* B1 PbSe (110), slab thickness = 17.6 Å: HSE06 theoretical minimum direct energy gap 1.354 eV; vs experimental value: bulk PbSe (rocksalt, Fm-3m): smallest direct gap 0.29 eV (300 K)
* ordered Cd0.5Hg0.5Te (100) in Pmn2_1, No. 31, slab thickness = 4.6 Å: PBEsol theoretical minimum direct energy gap 1.891 eV
* AlGaS3 (010) in Cc, No. 9, slab thickness = 6.4 Å: PBEsol theoretical minimum direct energy gap 2.168 eV
* ordered GaSe0.5S0.5 in P-3m1, No. 164, nanosheet, layer number N = 1: PBE+D3(BJ) theoretical minimum direct energy gap 2.337 eV
* ordered Mg0.5Zn0.5O in Cm, No. 8: HSE06@PBE theoretical minimum direct energy gap 3.579 eV; vs experimental value: Mg0.5Zn0.5O (alloy, P63mc): band gap 4.5 eV (film)
* ordered LiCl0.5I0.5 (11-20) in R-3m, No. 166, slab thickness = 8.0 Å: HSE06 theoretical minimum direct energy gap 4.894 eV
* ordered KBeAs0.5P0.5 (11-20) in P-6m2, No. 187, slab thickness = 5.7 Å: PBEsol theoretical minimum direct energy gap 1.623 eV
* N2ScY (110) in P4/mmm, No. 123, slab thickness = 11.8 Å: HSE03 theoretical minimum direct energy gap 0.863 eV
* MgO (110) in Fm-3m, No. 225, slab thickness = 14.9 Å: PBE0@PBE theoretical minimum direct energy gap 4.505 eV; vs experimental value: bulk MgO (Fm-3m): band gap 7.8 eV
* BeP2Sn, (110)-oriented slab, approximately 10 Å thick, indexed in the ordered unit cell, with Sb on the outermost P sites: HSE06@PBE theoretical minimum direct energy gap 1.039 eV
* alpha-GeSe in Pnma: r2SCAN+rVV10 theoretical minimum direct energy gap 0.976 eV; vs experimental value: smallest direct gap 1.15 eV (single crystal, room-temperature absorption)
* ordered InAs0.6Sb0.4 (100) in I-4m2, No. 119, slab thickness = 4.4 Å: r2SCAN theoretical minimum direct energy gap 1.192 eV; vs experimental value: InAs0.6Sb0.4 (random alloy without CuPt ordering, F-43m): band gap 0.12 eV (film, 13 K, photoluminescence)
* m-O2Zr (100), slab thickness = 10.1 Å: revPBE theoretical minimum direct energy gap 3.505 eV; vs experimental value: bulk O2Zr (monoclinic, P21/c): smallest direct gap 5.3 eV (electron energy loss spectroscopy)
* ordered W0.5Mo0.5Se2 in Pmmn, No. 59, nanosheet, thickness of 3 layers: WC theoretical minimum direct energy gap 1.190 eV; vs experimental value: bulk W0.5Mo0.5Se2 (alloy, P63/mmc): smallest direct gap 1.6 eV (80 K, reflectance)
* m-HfO2 (010), slab thickness = 5.2 Å: HSE06@PBE theoretical minimum direct energy gap 3.432 eV; vs experimental value: bulk HfO2 (monoclinic, P21/c): smallest direct gap 5.61 eV (powder, 300 K, diffuse reflectance)
* Cd2S3Zn (11-20) in P3m1, No. 156, slab thickness = 4.1 Å: HSE06+D3(BJ) theoretical minimum direct energy gap 3.305 eV